DFT results

HSE12 run on TiNb [P4/mmm], (110) surface, 7.2 Å film finished: density of states within about 0.2 eV of the Fermi level = 1.013 states/eV per atom
HSE06 run on silver aluminum diselenide(11-20) surface [R-3m], 3.7 Å thick finished: computed band gap = 3.20 eV [measured: bulk AgAlSe2 (I-42d): band gap 2.7 eV (powder, diffuse reflectance)]
LDA run on Pd2PtSn2 [Cmc21], (100) surface, 6.5 Å film finished: work function = 4.74 eV
r2SCAN run on KRuO3 [P21/c] finished: volume = 19.2 Å³ per atom
TM run on bcc vanadium metal(10-11) surface, 10.2 Å thick finished: density of states within about 0.2 eV of the Fermi level = 1.617 states/eV per atom
HSE06 run on Sn2Mo2S7Te [Cm], Nb(Mo) defect, 1/6 substitution finished: density of states within about 0.4 eV of the Fermi level = 0.199 states/eV per atom
PBEsol+DMFT run on NbNi14Zn [P4/mmm] finished: largest lasting moment of a d shell in the paramagnet = 0.352 μB, largest instantaneous moment of a d shell = 1.743 μB
HSEsol run on BaZn2Al4Ga [Immm] finished: computed band gap = 0.00 eV
PBEsol run on IrIn3 [Cmcm] finished: elastic Debye temperature = 208.9 K
r2SCAN+rVV10 run on V2Mo3Cr4(10-10) surface [P-3m1], 14.5 Å thick finished: work function = 4.16 eV
PBEsol run on FeCo4Ni7(0 0 1) surface [P-1], 18.0 Å thick finished: density of states within about 0.2 eV of the Fermi level = 1.097 states/eV per atom, spin polarisation near the Fermi level = -69.73 %, largest spin moment on one atom = 2.722 μB
PET-MAD-S 1.6 (machine-learned potential) run on Ca3Pd2Au7 [C2/m] finished: shear modulus (Hill average) = 30.06 GPa, Young's modulus (Hill average) = 82.10 GPa, Poisson's ratio (Hill average) = 0.365, longitudinal speed of sound in a polycrystal = 3.489 km/s, transverse speed of sound in a polycrystal = 1.606 km/s, elastic Debye temperature = 197.4 K